tetragonal Ni₂SiAl in P4/mmm, no. 123, on the lattice of Ni2GaAl by PW91 → net magnetic moment μ 0.0 μ_B/atom
monoclinic AlB₄N₃P₂ in Cm, no. 8 by rev-vdW-DF2 → conduction-band effective mass 0.56 m_e
monoclinic sodium chromium oxide (NaCrO₂) in C2/m, no. 12 by r2SCAN+rVV10 → net magnetic moment μ 0.0 μ_B/atom
hexagonal iron sulfide (FeS) in P6₃/mmc, no. 194 by PET-OMat-S (machine-learned potential) (remark: doubtful: it relaxed to a cell whose proportions differ from the given one's by over 8%) → atomic volume 14 Å3/atom; vs experiment: volume = 14.47 Å³/atom (diffraction)
SnHgSTe in Pmm2 by LDA (remark: doubtful: it includes the strain energy of another functional's geometry) → ΔEf -0.2 eV per atom
trigonal magnesium cadmium zinc oxide (MgCd₂ZnO₄) in P3m1, no. 156, -4.5% biaxial strain in the (0001) plane, other dimensions held by MACE-MPA-0+D3(BJ) (machine-learned potential) → E_strain 41.59 meV atom⁻¹, direction-averaged in-plane stress σip (positive for tension) -11.61 GPa
NbWSe2Te2 in P3m1, +3% biaxial strain in the (0001) plane, other dimensions held by optB88-vdW → average DOS within approximately ±0.2 eV of the Fermi level 0.595 states/eV per atom, E_strain 21.95 meV atom⁻¹, direction-averaged in-plane stress σip (positive for tension) 4.400 GPa
scheelite ThGeO₄, +1.5% biaxial strain in the (001) plane by HSE03 → computed energy band gap 5.6 eV
rhombohedral niobium nitride (Nb₃N₂) in R3̄m, no. 166, +1% biaxial strain in the (0001) plane by PET-MAD-S 1.6 (machine-learned potential) → E_strain 1.637 meV atom⁻¹, direction-averaged in-plane stress σip (positive for tension) 2.167 GPa
orthorhombic tungsten molybdenum oxide (W₂MoO₉) in Cmmm, no. 65, +2.25% biaxial strain in the (001) plane by PBE (remark: doubtful: the gap is so narrow that the bands may be inverted) → orientationally averaged effective hole mass (harmonic average) 1.960 m_e
tetragonal barium titanium tin oxide (Ba₂TiSnO₆) in P4/mmm, no. 123 by PBEsol (remark: doubtful) → orientationally averaged effective hole mass (harmonic average) 1.148 m_e
VMoC in P3m1 by PBE → ΔEf -0.4 eV per atom
AlH2F in P4/mmm, on the lattice of GaH2F by r2SCAN → mean nearest-neighbour distance 1.758 Å, mean bond length between the Al site and its 4 nearest neighbours 1.692 Å
rhombohedral gallium tin nitride (GaSnN₂) in R3̄m, no. 166, at 7.5 GPa by WC → average DOS within approximately ±0.2 eV of the Fermi level 0.214 states/eV per atom, average Fermi velocity 8.617 10⁵ m/s
La5AlO9 in R3 by SevenNet-l3i5+D3(BJ) (machine-learned potential) → atomic volume 16 Å3/atom
orthorhombic vanadium titanium silicide (VTiSi₂) in Cmmm, no. 65 by PET-OMAD-S (machine-learned potential) (remark: without LO-TO splitting) → highest Γ-point phonon frequency 397 1/cm